Within GGA-PBEsol, CaIrSi<sub>3</sub> (I4mm, #107) is found to have a V/N of 17.1 Å3/atom.
Co<sub>2</sub>Fe<sub>4</sub>Mn (Fmm2, #42) was studied in MEAM (force field), where its V/N equals 11.6 Å3/atom.
Within r2SCAN meta-GGA, CaCuP (P6<sub>3</sub>/mmc, #194) (+3% uniaxial strain along [0001]) is found to have a V/N of 18.7 Å3/atom.
NiAs (nickel arsenide) (Cmc2<sub>1</sub>, #36) was studied in PET-OMat-S (machine-learned potential) (remark: doubtful), where its V/N equals 14.4 Å3/atom. In experiments on it, the volume is 14.27 Å³/atom (diffraction).
Within r2SCAN meta-GGA, Hg<sub>4</sub>Ni (Im-3m, #229) (at 4.5 GPa) is found to have a V/N of 21.4 Å3/atom.
Within Stillinger-Weber (force field), ordered Cd<sub>0.5</sub>Zn<sub>0.5</sub>Te (P3m1, #156) is found to have a V/N of 31.0 Å3/atom.
ordered WSi<sub>1.5</sub>Ge<sub>0.5</sub> (Amm2, #38) (+2.4% biaxial strain in the (001) plane) was studied in r2SCAN meta-GGA, where its V/N equals 14.4 Å3/atom.
Within PBE+D3(BJ), GaIn<sub>3</sub>SSe<sub>3</sub> (P3m1, #156) (at 8 GPa) is found to have a V/N of 23.1 Å3/atom.